tantalum titanium palladium silicide TaTiPd2Si4 (Pm), P = 10 GPa; r2SCAN meta-GGA; computed band gap: 0.00 eV
barium titanium tin oxide Ba2TiSnO6 (P4mm), +2% isotropic strain within the (001) plane; HSE06 hybrid DFT; computed band gap: 3.37 eV
TiMoGe2Si2 (C2); DFT (PBE); computed band gap: 0.00 eV
niobium molybdenum oxide NbMoO5 (Amm2), P = 8 GPa; HSEsol; computed band gap: 0.00 eV
Ti3N2O3 (Cmc21), +1.6% isotropic strain within the (001) plane; DFT (PBE); computed band gap: 1.81 eV
intermetallic MnCo4Ni3 (P-4m2); revTPSS; computed band gap: 0.00 eV
lanthanum iron aluminum oxide La2FeAlO6 (Fm-3m), P = 2.5 GPa; HSE06 hybrid DFT (remark: doubtful: the step to a band edge, which was taken from another method's bands, may not hold here); computed band gap: 0.27 eV
WTaS2Se2 (P3m1), (0001)-plane biaxial strain: +1.5%, cell clamped out of plane; vdW-DF-C09; computed band gap: 0.00 eV
ordered W0.5Mo0.5S1.5Se0.5 (P3m1); PBE+D3(BJ); computed band gap: 0.46 eV
ordered GaP0.25As0.25Sb0.5 (Cm); DFT (PBEsol); computed band gap: 0.16 eV
zinc-blende ZnO; GLLB-SC; computed band gap: 2.11 eV [experimental value: band gap = 3.27 eV (zinc blende)]
rock-salt CsF (Fm-3m); WC; computed band gap: 5.47 eV [experimental value: band gap = 9.9 eV]
GeZrO4 (Cmmm); GW (G₀W₀@LDA); computed band gap: 3.07 eV
Bi3Se4Br (C2/m); HSE06@PBE; computed band gap: 1.49 eV
GeBi2Sb2Te7 (P3m1), (0001)-plane biaxial strain: +3%, cell clamped out of plane; HSE06@PBE (remark: doubtful: the step to a band edge, which was taken from another method's bands, may not hold here); computed band gap: 0.46 eV
cementite-type Pd3P, uniaxially strained by +1.6% along [010]; DFT-LDA; computed band gap: 0.00 eV [experimental value: unstrained Pd3P (Fe3C type, oP16, Pnma): band gap = 0 eV (a metal, no gap)]
SnSi7C8 (P3m1), -1.5% uniaxial strain along [11-20]; HSE06@PBE; computed band gap: 1.26 eV
LiAlSn2O6 (R3); DFT (PBEsol); computed band gap: 2.49 eV
InGa5P3As3 (Pm), -3% uniaxial strain along [100]; DFT (PBEsol); computed band gap: 0.71 eV
cesium selenide Cs2Se3 (Cmc21); GW (G₀W₀@PBE); computed band gap: 1.76 eV
Al2CS (R3m), +1% uniaxial strain along [1-100]; GW (G₀W₀@PBEsol); computed band gap: 1.69 eV
palladium platinum germanide Pd4PtGe (P-6m2); DFT (PBEsol); computed band gap: 0.00 eV
HfSi2O6 (C222), +1.2% shear strain between [100] and [001]; HSE06@PBE; computed band gap: 6.70 eV
Mg2PCl (R3m), -1.2% isotropic strain within the (0001) plane; HSE06@PBE; computed band gap: 1.01 eV